Simulation summary

Task: estimate the HISS result for tetragonal AgFeSb (P4/nmm, No. 129).
Answer: electronic DOS in a window of about ±0.2 eV centered on the Fermi energy 0.228 states/eV per atom, spin polarization ratio near the Fermi energy 18.00 % and maximum spin magnetic moment on a single atom 3.198 Bohr magnetons

Q: What does r²SCAN give for Y2CuTe (R3m)?
A: The product of resistivity and electron mean free path in the ab plane is 20.82 10⁻¹⁶ Ω m² and the ρλ product along [001] is 17.27 10⁻¹⁶ Ω m².

Task: estimate the MACE-MPA-0 (machine-learned potential) result for monoclinic AuGeTe4 (C2/m, No. 12) ((010)-plane biaxial strain: +2.4%) (remark: without LO-TO splitting).
Answer: highest optical phonon frequency at Γ 158 1/cm

Task: estimate the PBEsol+DMFT result for 2H-VS2 (P63/mmc).
Answer: max. long-lived d moment (PM state) 0.470 Bohr magnetons, maximum equal-time d-shell moment 1.805 Bohr magnetons and quasiparticle mass renormalization 1.496

Q: What does PET-MAD-S 1.6 (machine-learned potential) give for hexagonal molybdenum mononitride (P6_3/mmc, No. 194) (+0.75% uniaxial deformation along [0001])?
A: The volume per atom is 10.0 A^3/atom.
Experimentally, unstrained MoN (P63mc) has a volume of 10.01 Å³/atom (diffraction).

Task: estimate the GGA-PBEsol result for Ca6Mg2Cu3Ag (I4mm).
Answer: volume per atom 24.7 A^3/atom

Q: What does HSE give for L12 NbIr3 (+3% uniaxial deformation along [111])?
A: The calculated bandgap energy is 0.00 eV.

Task: estimate the rVV10 result for rhombohedral BaSn2I6 (R-3m, No. 166).
Answer: formation enthalpy -1.27 eV per atom

Task: estimate the r²SCAN result for orthorhombic Ca2Rh2Hg (Immm, No. 71) (remark: without LO-TO splitting).
Answer: highest optical phonon frequency at Γ 214 1/cm

Task: estimate the B3PW91 result for cubic Ba2GaSbO6 (Fm-3m, No. 225).
Answer: calculated minimum direct band gap 2.264 eV

Task: estimate the HSE result for monoclinic Li2CaThTe4 (P2/m, No. 10).
Answer: softest optical mode frequency at q = 0 (negative if unstable) 47.17 1/cm

Task: estimate the rev-vdW-DF2 result for TaMoS3Te (P3m1).
Answer: electronic DOS in a window of about ±0.2 eV centered on the Fermi energy 0.466 states/eV per atom

Task: estimate the DFT-LDA result for cubic Au3TaS4 (P-43m, No. 215).
Answer: softest optical mode frequency at q = 0 (negative if unstable) 32.23 1/cm

Task: estimate the HSE06+D3(BJ) result for α-arsenic tritelluride (C2/m, No. 12) (-1.5% uniaxial deformation along [001]).
Answer: volume per atom 26.3 A^3/atom
When unstrained As2Te3 (C2/m) is measured, the volume is 28.25 Å³/atom (diffraction).

Q: What does MS1 give for tetragonal potassium azide (-3% uniaxial deformation along [100])?
A: The strain-induced change in total energy is 2.307 meV/atom and the axial stress under uniaxial loading (tensile positive) is -1.181 GPa.

Task: estimate the PET-OMAD-S (machine-learned potential) result for tetragonal In5P4Sb (I-4m2, No. 119) ((001)-plane biaxial strain: -3%).
Answer: softest optical mode frequency at q = 0 (negative if unstable) 38.65 1/cm

Q: What does GGA-PBEsol give for Si5C (P3m1)?
A: The volume per atom is 16.6 A^3/atom.

Task: estimate the SevenNet-0 (machine-learned potential) result for tetragonal Mg2CdZnSe4 (P-42m, No. 111).
Answer: elastic constant C44 24.34 GPa, Poisson's ratio (Hill) 0.342, longitudinal wave velocity of the polycrystalline aggregate 4.082 km/s, transverse sound velocity vt of the polycrystalline aggregate 2.001 km/s and elastic Debye temperature θD 223.6 K

Q: What does rMS-RPBEl give for ZrRuFeSn (F-43m) (+1.6% uniaxial strain along [110])?
A: The strain-induced change in total energy is 3.416 meV/atom and the axial stress under uniaxial loading (tensile positive) is 4.456 GPa.

Q: What does GGA-PBEsol give for cubic KNaCaSn (F-43m, No. 216)?
A: The incompressibility is 22 GPa.

Task: estimate the r2SCAN+D3(BJ) result for trigonal InSiTe3 (P-31m, No. 162) ((0001)-plane biaxial strain: +1.6%).
Answer: strain-induced change in total energy 4.989 meV/atom and mean in-plane normal stress in the tension-positive convention 1.544 GPa

Q: What does HSE give for HfTiO (P3m1) (on the lattice of HfZrO)?
A: The electronic DOS in a window of about ±0.2 eV centered on the Fermi energy is 0.249 states/eV per atom and the average electron speed at the Fermi level is 5.595 10⁵ m/s.

Task: estimate the GGA-PBEsol result for rhombohedral Nb2WAl3 (R-3m, No. 166).
Answer: electrical resistivity at 300 K 59.2 micro-ohm cm

Q: What does HSE give for CoPtSi2 (Pmn21) (remark: doubtful: it includes the strain energy of another functional's geometry)?
A: The formation enthalpy is -0.58 eV per atom.